| compound | symmetry | system | functional | remark | result | observed |
|---|---|---|---|---|---|---|
| KYO2(11-20) slab | P63/mmc, hexagonal | 6.9 Å film | r2SCAN | - | electron affinity 0.79 eV | - |
| β-W-type Nb3In | - | - | MS-B86bl | - | volume per atom 18.6 Å^3/atom | volume 18.64 Å³/atom (diffraction) |
| Pt3SeS5 | - | Sb substituting for Pt (next to 6 S) in a sheet, 1 in 9 | PBEsol | doubtful | electron affinity 4.54 eV | - |
| Sc4ZrAg(110) slab | P4/mmm, tetragonal | 9.0 Å film | r2SCAN | - | work function Φ 3.03 eV | - |
| Y2H2ClI3 | P3m1 | - | r²SCAN+D3(BJ) | - | calculated largest E_g near the Fermi energy 3.434 eV; calculated occupied-unoccupied gap 3.434 eV | - |
| TlMo2O2Cl7 | P-1, triclinic | Sc substituting for Mo (Sc_Mo) (5-fold site), 1 in 8 | PBEsol | doubtful: the result may have an error that comes from the set-up or the analysis | maximum spin magnetic moment on a single atom 0.387 Bohr magnetons | - |
| La5Si3O | Fmmm | F substituting for O, 1 in 4 | r2SCAN | doubtful: the cells may differ in a second way, such as a distortion that only some of them made, so their differences needn't come from the stated change | DOS near E_F (about ±0.4 eV) 0.788 states/eV per atom | - |
| CrMoAs2(010) slab | Pmc21, orthorhombic | 18.7 Å film | HSE06 | - | calculated energy band gap 0.00 eV | - |
| VSnS4(001) slab | P21/c, monoclinic | 9.3 Å film | vdW-DF-cx | - | DOS near E_F (about ±0.2 eV) 0.377 states/eV per atom; spin polarisation near the Fermi level 14.71 %; maximum spin magnetic moment on a single atom 1.654 Bohr magnetons | - |
| BaZn2GeSi | I4mm, tetragonal | - | HSE06 | - | DOS near E_F (about ±0.4 eV) 0.140 states/eV per atom | - |
| W3MoS7Se | Pm, monoclinic | neutral W antisite on the S site (W_S) (site 5 of 7), 24-atom cell | r2SCAN | - | net magnetic moment of the simulation cell (spin only) 2 Bohr magnetons; maximum spin magnetic moment on a single atom 1.264 Bohr magnetons | - |
| ZrNi5Al4 | P4/mmm, tetragonal | - | r²SCAN+rVV10 | - | DOS near E_F (about ±0.2 eV) 0.583 states/eV per atom | - |
| Y2PtTe | R-3m, rhombohedral | - | PET-MAD-S 1.6 (machine-learned potential) | - | volume per atom 27.4 Å^3/atom | - |
| Cs2Zn2STe2 | C2/m, monoclinic | - | r²SCAN+rVV10+SOC | doubtful: it includes the strain energy of another functional's geometry | formation energy from the elements -1.02 eV per atom | - |
| Ge7C | Pm, monoclinic | P substituting for Ge (P_Ge) (site 3 of 7), 1 in 28 | LDA | doubtful: it includes the strain energy of another functional's geometry | substitution energy E_sub 0.01 eV | - |
| Sr2SiO4 | Fddd | (001) surface, 16.1 Å film | HSE06 | - | mean nearest-neighbour (NN) spacing 1.873 angstrom; slab thickness between the outermost nuclei 14.45 angstrom; shortest interatomic distance 1.632 angstrom | - |